Computed values

## BaTiN2 in P4/nmm
GAM results
V/N: 16.6 A^3/atom

## trigonal InPbS3 in P-31m
r2SCAN+rVV10 results
V/N: 27.7 A^3/atom

## Cs3Rb3Au2Br4 in C2/m
MACE-MPA-0 (machine-learned potential) results
V/N: 45.6 A^3/atom

## beta-Ge3N4 in P63/m, (10-10) biaxial strain, ε = -1%
DFT (r2SCAN) results
V/N: 12.2 A^3/atom

## CuAlO2 in Pna21
DFT (r2SCAN) results
V/N: 11.0 A^3/atom
observed: CuAlO2 (R-3m): volume 10.04 Å³/atom (diffraction)

## tetragonal NiAu2Si in I4/mmm
DFT-PBEsol results
V/N: 14.4 A^3/atom

## tetragonal ordered Mg1.5Cd0.5Cu in P4/mmm
DFT (r2SCAN) results
V/N: 17.0 A^3/atom

## chalcopyrite CuAlSe2 in I-42d
DFT (LDA) results
V/N: 21.2 A^3/atom
observed: volume 21.54 Å³/atom (diffraction)

## tetragonal Cd4SbAsI2 in I-4
DFT-PBEsol results
V/N: 34.8 A^3/atom

## Zr2MoN in Immm
mBEEF results
V/N: 16.5 A^3/atom

## GaAl4N2Sb3 in I-4m2
DFT (LDA) results
V/N: 19.0 A^3/atom

## Sc6YBiO12 in R-3
hybrid DFT (HSE06) results
V/N: 12.9 A^3/atom

## monoclinic Ag2CO3
HISS results
V/N: 13.4 A^3/atom
observed: volume 12.57 Å³/atom (diffraction)

## orthorhombic NiAl in Pmmn
DFT (LDA) results
V/N: 11.8 A^3/atom
observed: NiAl (Pm-3m): volume 11.96 Å³/atom (diffraction)

## Zr2Fe2Al in Immm, -3% uniaxial strain along [100]
hybrid DFT (HSE06) results
V/N: 15.8 A^3/atom

## orthorhombic InTeS in Cmcm, at 1.5 GPa
PET-OMAD-S (machine-learned potential) results
V/N: 24.9 A^3/atom

## Al
DFT (r2SCAN) results
V/N: 15.9 A^3/atom
observed: volume 16.60 Å³/atom (diffraction)

## Sr2Br3Cl in P-4m2
DFT (r2SCAN) results
V/N: 32.6 A^3/atom

## Ga3AlN2P2 in Cm
hybrid DFT (HSE06) results
V/N: 15.2 A^3/atom

## triclinic ordered CaSi0.5Ge1.5O5 in P-1
MACE-MPA-0+D3(BJ) (machine-learned potential) results
V/N: 11.2 A^3/atom

## tetragonal MgAu3 in I4/mmm
HISS results
V/N: 17.4 A^3/atom
observed: MgAu3 (Cmcm): volume 16.92 Å³/atom (diffraction)

## tetragonal MgAs2 in I4122, at 4 GPa
PET-MAD-S 1.6 (machine-learned potential) results
V/N: 22.4 A^3/atom

## rhombohedral LaAlO3 in R-3c
r2SCAN+D3(BJ)-ATM results
V/N: 10.8 A^3/atom
observed: volume 11.05 Å³/atom (diffraction)

## wurtzite BeO in P63mc, -2.25% axial strain in the [0001] direction
DFT-PBEsol results
V/N: 6.8 A^3/atom
observed: unstrained BeO (P63mc): volume 6.90 Å³/atom (diffraction)

## KCd2AlSe4 in I-4, at 2 GPa
MS1 results
V/N: 29.1 A^3/atom

## InGa3N4 in Pmm2
BEEF-vdW results
V/N: 12.9 A^3/atom

## tetragonal NbW3 in P4/mmm
AM05 results
V/N: 16.1 A^3/atom

## trigonal CaLaAuCu in P3m1
vdW-DF-C09 results
V/N: 25.5 A^3/atom

## trigonal MgCd5S2Te4 in P3m1, at 6 GPa
DFT (LDA) results
V/N: 26.9 A^3/atom

## Sn3GeO6 in R3
DFT (LDA) results
V/N: 15.5 A^3/atom

## tetragonal PdInAgCu in P4mm
PET-OMAD-S (machine-learned potential) results
V/N: 15.9 A^3/atom

## HgO2 in Pa-3, at 5 GPa
DFT (r2SCAN) results
V/N: 13.2 A^3/atom
observed: HgO2 (Pbca) at ambient pressure: volume 14.62 Å³/atom (diffraction)